First-principles data

## Ga3P2Sb (I-4m2)
WC results
calculated band gap: 0.41 eV
measured: Ga3P2Sb (alloy, F-43m): band gap 1.7 eV (film, spectroscopic ellipsometry)